We ran PBE on LiMnVO4 in Cmcm and found that its highest magnetic moment on any atom is 3.92 μB, its μ_0M_s is 0.00 T and its FM stabilisation energy against the most favourable competing order is -39 meV per magnetic atom.

When monoclinic Na2NiO2 in C2/m is calculated with r2SCAN+rVV10, the mass per unit volume is 3.98 g/cm^3, the E_compound − E_competing phases is 9 meV per atom and the energy of cohesion is 3.98 eV atom⁻¹.

We ran r2SCAN+rVV10 on Ba2BiNbO6 in R-3 and found that its mass per unit volume is 7.15 g/cm^3, its E_compound − E_competing phases is 18 meV per atom and its energy of cohesion is 5.85 eV atom⁻¹.

When rhombohedral Br8Mn3Tl2 in R-3m is calculated with r2SCAN+U+rVV10, the formation energy from the elements is -1.13 eV atom⁻¹.

When rhombohedral CaO6Pb2W in R3 is calculated with HSE06, the calculated minimum direct band gap is 4.00 eV.

When CsBaCl3 in Pnma is calculated with r2SCAN+rVV10, the formation energy from the elements is -2.72 eV atom⁻¹.

We ran r2SCAN on hexagonal BaPd3Sn2 in P6mm and found that its mass per unit volume is 8.51 g/cm^3, its energy of cohesion is 4.13 eV atom⁻¹ and its total DOS at the Fermi energy is 0.40 per eV per atom.

We ran r2SCAN+rVV10 on tetragonal CoK2O2 in I4/mmm and found that its formation energy from the elements is -1.35 eV atom⁻¹.

We ran PBE on orthorhombic BBe2Ni in Pnma and found that its mean atomic volume is 8.0 Å3/atom.

We ran r2SCANh on monoclinic AgPS3 in C2/m and found that its formation energy from the elements is -0.26 eV atom⁻¹.

We ran r2SCAN on cubic perovskite BaRuO3 in Pm-3m (no spin) and found that its bulk modulus B is 186 GPa.

When tetragonal O8SrTc2 in I4/m is calculated with PBE, the mass per unit volume is 2.80 g/cm^3, the E_compound − E_competing phases is -292 meV per atom and the energy of cohesion is 5.57 eV atom⁻¹.

When tetragonal EuGePtZn2 in I4mm is calculated with r2SCAN, the mass per unit volume is 9.53 g/cm^3, the E_compound − E_competing phases is 6 meV per atom, the energy of cohesion is 3.61 eV atom⁻¹ and the total DOS at the Fermi energy is 0.64 per eV per atom.

We ran r2SCAN+D4 on monoclinic antimony telluroiodide in C2/m and found that its formation energy from the elements is -0.26 eV atom⁻¹. In the lab, it shows a formation enthalpy of -55.9 kJ/mol (at 298 K, by electromotive force measurements).

We ran r2SCAN+U on monoclinic Fe4Li2MoO8 in C2/m and found that its mass per unit volume is 4.96 g/cm^3.

We ran PBE on tetragonal GeTeZr in P4/nmm and found that its mass per unit volume is 7.33 g/cm^3, its E_compound − E_competing phases is -41 meV per atom, its energy of cohesion is 4.91 eV atom⁻¹ and its total DOS at the Fermi energy is 0.22 per eV per atom. Experimentally, it has a density of 7.66 g/cm³ (tetragonal, X-ray density).

We ran r2SCAN+U on monoclinic Fe2Mg3O5 in Cm and found that its formation energy from the elements is -2.36 eV atom⁻¹.

We ran r2SCAN on EuCu2 in Imma and found that its total magnetic moment per atom is 2.37 μB/atom.

When cubic PbPtTi in F-43m is calculated with HSE06, the calculated E_gap is 1.10 eV.

We ran r2SCAN on RbPtBi in P213 and found that its calculated E_gap is 0.00 eV.

When orthorhombic FeGeNi in Cmcm is calculated with r2SCAN, the bulk modulus B is 154 GPa.

We ran r2SCAN+rVV10 on Rb2Ba2Te3 in I213 and found that its mean atomic volume is 41.3 Å3/atom.

We ran PBEsol on hexagonal Co3Ti2V in P63/mmc and found that its formation energy from the elements is -0.38 eV atom⁻¹.

We ran r2SCAN+rVV10 on orthorhombic lithium chromate in Ccce (no spin) and found that its mean atomic volume is 10.8 Å3/atom. Experiment gives Li2CrO4 (R-3) a volume of 12.68 Å³/atom (diffraction).

We ran r2SCAN+rVV10 on monoclinic K2O12STi6 in C2/m and found that its G is 33 GPa and its elastic modulus is 83 GPa.

When monoclinic FFe2O4Si in C2/c is calculated with PBE+U, the formation energy from the elements is -2.31 eV atom⁻¹.

When orthorhombic AlCsI2Se in Pnma is calculated with PBE, the total magnetic moment per atom is 0.00 μB/atom.

When orthorhombic CaO4Ti2 in Cmcm is calculated with r2SCAN+U, the total magnetic moment per atom is 0.00 μB/atom.

When cubic AuBaCsPt in F-43m is calculated with r2SCANh, the calculated E_gap is 0.29 eV.

When hexagonal BrCLi5 in P-6m2 is calculated with r2SCAN, the mass per unit volume is 2.16 g/cm^3, the E_compound − E_competing phases is 278 meV per atom and the energy of cohesion is 2.66 eV atom⁻¹.

We ran a study of an altermagnet's splitting in HSE06 (with r2SCAN's k-mesh correction) on monoclinic Cu2F5H4N in Cc (remark: from a coarse k-mesh) and found that its HSE06 mean altermagnetic band splitting is 0.046 eV.

When cubic LaMg2Sr in Fm-3m is calculated with PBE, the mean atomic volume is 33.8 Å3/atom.